DFT results

compound  symmetry  functional  result  measured
TiCa2O4  Pnma, no. 62  r2SCAN + spin-orbit coupling  spin splitting of the valence band 0.00 meV; α (VB spin splitting) 0.00 eV Å; CB spin splitting 0.00 meV; coefficient α of the linear-in-k spin splitting in the conduction band 0.00 eV Å  -
Ag2IrMg8  C2/m, no. 12  r2SCAN meta-GGA  volume 19.3 Å^3/atom  -
InZn2Ba5  I4/mcm, no. 140  r2SCAN meta-GGA  formation energy from the elements -0.25 eV atom⁻¹  -
PuSr2TlBr8  P2/m, no. 10  r2SCAN+rVV10 shifted to the HSE06 gap  direct-transition absorption onset at α = 1 × 10⁴ cm⁻¹ 4.39 eV; calculated offset of the absorption onset above the band gap 1.53 eV; direct-transition absorption onset at α = 10 × 10⁴ cm⁻¹ 5.62 eV; α_dir(589 nm) 0.00 per μm; ideal solar conversion efficiency of a 0.5 micron thick PV cell without phonon-assisted absorption 0.5 %  -
PuK2I4Br2  C2/m, no. 12  r2SCAN+U  volume 42.1 Å^3/atom  -
Ga2Pt3Ba  P6/mmm, no. 191  r2SCAN meta-GGA  Ba 5p orbital occupancy per atom 5.9; E_F-referenced center of mass of the occupied Ba 5p partial DOS -13.61 eV; Pt 5d orbital occupancy per atom 9.1; E_F-referenced center of mass of the occupied Pt 5d partial DOS -3.63 eV; Ga 4s orbital occupancy per atom 1.3; E_F-referenced center of mass of the occupied Ga 4s partial DOS -7.23 eV  -
Sc5In2Sb  I4/mcm  r2SCAN meta-GGA  volume scaling exponent of the magnetic moment -0.34; bulk modulus B 68.2 GPa  -
AuMgCa  P4/nmm, no. 129  r2SCAN meta-GGA  electric field gradient V_zz at Ca 0.48 ×10²¹ V/m²; EFG asymmetry (Ca) 0.00; absolute value of eQV_zz/h at the calcium nucleus 0.469 MHz; highest zero-field quadrupole resonance frequency of the Ca nuclei 0.101 MHz; electric field gradient V_zz at Mg 0.03 ×10²¹ V/m²  -
NiPdAs  P4/nmm  r2SCAN meta-GGA  L* value 75; a* -4; CIE b* 3; chroma in the CIE L*a*b* colour space 5  -
Ca3MgAg8  R3m  r2SCAN meta-GGA  Ca 3d PDOS at E_F (states/eV/Ca atom) 0.54; Ag 4d PDOS at E_F (states/eV/Ag atom) 0.048  -
Au2Cs2Se3  C2/c, no. 15  r2SCAN+rVV10  rate of change of the band gap with pressure -91.5 meV/GPa; calculated derivative of the band gap with respect to ln V 1.47 eV; calculated volume deformation potential of the minimum direct band gap 1.21 eV; bulk modulus B 16.1 GPa  -
GaIrSc  P-62m, no. 189  r2SCAN meta-GGA  maximum ρλ over the transport axes 27.1 ×10⁻¹⁶ Ω m²  -
PbTl4Se3  I4/mcm, no. 140  r2SCAN + spin-orbit coupling  r2SCAN band gap with spin-orbit coupling 0.00 eV  PbTl4Se3 (tetragonal, P4/ncc): band gap = 0.34 eV (single crystal, ellipsometry / UV-vis diffuse reflectance)
Al2AgMg3Y3  P-62m, no. 189  r2SCAN meta-GGA  maximum ρλ over the transport axes 72.0 ×10⁻¹⁶ Ω m²  -
AlPt6Ta  P4/mmm, no. 123  r2SCAN meta-GGA  plasma energy ħω_p 1.95 eV; square root of the mean-square Fermi velocity 3.58 ×10⁵ m/s; λ × ρ_0 50.5 ×10⁻¹⁶ Ω m²; minimum plasma frequency 1.86 eV; max. plasma freq. 2.12 eV; ρλ product along the best axis 41.1 ×10⁻¹⁶ Ω m²  -
Mn2Cu10Sb4S13  I-42m, no. 121  r2SCAN meta-GGA  Néel temperature T_N 88 K; mean-field estimate of the ordering temperature 145 K; Weiss temperature -143 K; magnon bandwidth 15 meV; maximum magnon propagation speed 8.7 km/s; minimum magnon velocity v_min 5.8 km/s  -
Al2CuY  Cmcm, no. 63  r2SCAN meta-GGA  11 component of the elastic stiffness tensor in Voigt notation 114 GPa; 12 component of the elastic stiffness tensor in Voigt notation 86.1 GPa; 13 component of the elastic stiffness tensor in Voigt notation 50.2 GPa; 22 component of the elastic stiffness tensor in Voigt notation 125 GPa; 23 component of the elastic stiffness tensor in Voigt notation 62.2 GPa; 33 component of the elastic stiffness tensor in Voigt notation 179 GPa  -
SnAlPt  F-43m, no. 216  r2SCAN meta-GGA  formation energy from the elements -0.70 eV atom⁻¹  -
TiMgAc2S6  C2/m, no. 12  r2SCAN + spin-orbit coupling  spin splitting of the valence band 0.00 meV; α (VB spin splitting) 0.00 eV Å; CB spin splitting 0.00 meV; coefficient α of the linear-in-k spin splitting in the conduction band 0.00 eV Å  -
CuNi3Y2Ge4  P-4m2, no. 115  r2SCAN meta-GGA  plasma energy ħω_p 5.11 eV; square root of the mean-square Fermi velocity 6.42 ×10⁵ m/s; λ × ρ_0 12.4 ×10⁻¹⁶ Ω m²; minimum plasma frequency 4.31 eV; max. plasma freq. 5.47 eV; ρλ product along the best axis 10.7 ×10⁻¹⁶ Ω m²  -
Pt4Yb3  R-3, no. 148  r2SCAN meta-GGA  maximum spin moment within an atomic sphere 0.51 Bohr magnetons  ordered moment = 0.81 μB (for Yb, unsaturated, as the Néel temperature is 2.4 K, at 1.4 K, by neutron diffraction, on a powder)
Sc2Pd2Ge  C2/c  r2SCAN meta-GGA  density of states at the Fermi energy 0.42 per eV per atom  -
Ru9VNb2  P4/mmm, no. 123  r2SCAN meta-GGA  ⟨q_Bader⟩(Nb) 1.36 e; ⟨q_Bader⟩(V) 1.19 e; ⟨q_Bader⟩(Ru) -0.43 e  -
Ir5RhCr2  Amm2, no. 38  r2SCAN meta-GGA  formation energy from the elements -0.20 eV atom⁻¹  -